Benchmark for Bi4O5I2 (P21)

Volume
- calculated, DFT (r2SCAN): 22.15 Å³/atom
- measured: 21.48 Å³/atom (diffraction)

Band gap
- calculated, hybrid DFT (HSE06): 3.20 eV
- calculated, DFT (r2SCAN): 2.74 eV
- measured: 2.18 eV (optical gap, monoclinic, previously reported value)